Computed values

| crystal | symmetry | system | method | remark | result | expt. |
|---|---|---|---|---|---|---|
| Ti2Co3Ni2Al3 | No. 99 | - | PBEsol | - | net moment 0.00 μB/atom | - |
| zirconium tungstate (ZrW2O8) | No. 164 | - | r²SCAN+D3(BJ) | doubtful: it relaxed to a cell whose proportions differ from the given one's by over 8% | volume 15.9 Å³/atom | ZrW2O8 (P213): volume 17.44 Å³/atom (diffraction) |
| ZnS | P63mc | - | HSE06 | - | lattice constant a 3.832 Å; lattice constant c 50.12 Å; density 4.061 g/cm³; mean distance to the nearest neighbour 2.347 Å | a = 3.82, c = 50.08 Å (16-layer polytype, diffraction); ZnS (phase not stated): density 4 g/cm³ (powder, typical pigment grade) |
| CuAlSiTe4 | No. 82 | - | PBEsol | - | bulk modulus 36 GPa | - |
| MgIn | No. 12 | - | r2SCAN | - | density 4.990 g/cm³; mean distance to the nearest neighbour 3.070 Å; lattice constant a 11.49 Å; lattice constant b 3.342 Å; lattice constant c 5.167 Å; β of the conventional cell 111.0 ° | - |
| La2Pt8NiPd | No. 191 | - | MACE-MPA-0 (machine-learned potential) | - | bulk modulus 173 GPa | - |
| W2Co3Al | P4/mmm | - | PET-OMat-S (machine-learned potential) | - | elastic constant C44 164.4 GPa; Poisson's ratio (Hill average) 0.274; longitudinal speed of sound in a polycrystal 5.662 km/s; transverse speed of sound in a polycrystal 3.159 km/s; elastic Debye temperature 449.8 K | - |
| Ag4In4Se5S3 | No. 1 | +2% biaxial strain in the (001) plane, other dimensions held | HSE06 | - | calculated smallest direct gap 1.291 eV; energy relative to the unstrained cell 7.088 meV/atom; mean in-plane stress, positive in tension 2.059 GPa | - |
| Ru2Al3 | No. 139 | at 2.5 GPa | r2SCAN | - | lattice constant a 3.066 Å; lattice constant c 14.20 Å; density 7.045 g/cm³; mean distance to the nearest neighbour 2.531 Å; shortest distance from Ru to its first shell of neighbours 2.504 Å; longest distance from Ru to its first shell of neighbours 3.066 Å | - |
| BaPbHgO2Cl2 | No. 8 | on the lattice of BaPbHgO2Br2 | HSE06 | - | calculated band gap 4.06 eV | - |
| Ba3V2O7 | No. 139 | - | HSE06 | - | net moment 0.17 μB/atom | - |
| RhIn2 | No. 140 | - | RPA@r²SCAN | - | energy of formation -0.39 eV/atom | - |
| Hf2SnSSe5 | No. 156 | +2% biaxial strain in the (0001) plane, other dimensions held | r²SCAN0 | - | calculated smallest direct gap 2.795 eV | - |
| BaMgPF | No. 129 | - | r²SCAN+rVV10 | - | energy of formation -2.33 eV/atom | - |
| Cu2MnGeS4 | No. 121 | - | PET-OMat-S (machine-learned potential) | without LO-TO splitting | top optical phonon 345 cm-1 | Cu2MnGeS4 (Pmn21): highest zone-centre phonon 408 cm⁻¹ (Raman) |
| stannite-type Cu2ZnGeTe4 | - | - | SOGGA | - | volume 26.3 Å³/atom | - |
| CuZnAs | No. 186 | - | PBEsol | - | elastic constant C33 100.7 GPa; elastic constant C44 17.33 GPa; Poisson's ratio (Hill average) 0.349; longitudinal speed of sound in a polycrystal 4.277 km/s; transverse speed of sound in a polycrystal 2.059 km/s; elastic Debye temperature 265.2 K | - |
| MgPt2Al | No. 123 | +1% uniaxial strain along [001], other dimensions held | HSE06 | - | calculated band gap 0.00 eV | - |
| InGa3PSb3 | No. 38 | -1.5% biaxial strain in the (100) plane | PET-MAD-S 1.6 (machine-learned potential) | - | volume 27.4 Å³/atom | - |
| Sc2Pd2Ge3 | No. 63 | - | r2SCAN | - | density of states within about 0.4 eV of the Fermi level 0.439 states/eV per atom | - |
| α-Bi2SeO5 | No. 39 | - | r²SCAN+D3(BJ) | - | longest distance from Se to its first shell of neighbours 1.723 Å | - |
| Cd4Sn3S2Te5 | No. 8 | - | HSE06 | - | calculated band gap 0.81 eV | - |
| YAu3As2 | No. 12 | - | PET-OMAD-S (machine-learned potential) | - | volume 19.7 Å³/atom | - |
| Zr2TiBi | No. 63 | - | PET-MAD-S 1.6 (machine-learned potential) | doubtful: it relaxed to a cell whose proportions differ from the given one's by over 8% | shear modulus (Hill average) 26.58 GPa; Young's modulus (Hill average) 71.80 GPa; Poisson's ratio (Hill average) 0.351; longitudinal speed of sound in a polycrystal 3.816 km/s; transverse speed of sound in a polycrystal 1.829 km/s; elastic Debye temperature 215.5 K | - |
| Bi2SbS2 | No. 12 | +4.5% biaxial strain in the (001) plane, other dimensions held | CHGNet 0.3.0 (machine-learned potential) | - | energy relative to the unstrained cell 9.665 meV/atom; mean in-plane stress, positive in tension 1.042 GPa | - |
| copper germanium sulfide (Cu2GeS3) | No. 8 | Cm order | vdW-DF-C09 | doubtful: it includes the strain energy of another functional's geometry | energy of formation -0.40 eV/atom | Cu2GeS3 (Cc): formation enthalpy -214 kJ/mol (by electromotive force measurements) |
| HfNi4Cd | No. 216 | - | SevenNet-l3i5 (machine-learned potential) | without LO-TO splitting | top optical phonon 329 cm-1 | - |
| InGa5P2Sb4 | No. 156 | +1.5% biaxial strain in the (0001) plane | r2SCAN | - | strain normal to the (0001) plane -0.563 % | - |
| RbNbP2O8 | No. 12 | - | PBEsol | - | energy of formation -2.52 eV/atom | - |
| Li3LaAs2 | No. 164 | - | r2SCAN | - | density 4.446 g/cm³; lattice constant a 4.348 Å; lattice constant c 7.061 Å; mean distance from the La site to its 14 nearest neighbours 3.373 Å | a = 4.357 Å (single crystal, single-crystal X-ray diffraction) |
| InNiSb | No. 216 | - | HSE12s | - | calculated band gap 0.00 eV | - |
| CeNbO4 | C2/c | - | PBEsol+SOC | - | net moment 0.16 μB/atom | - |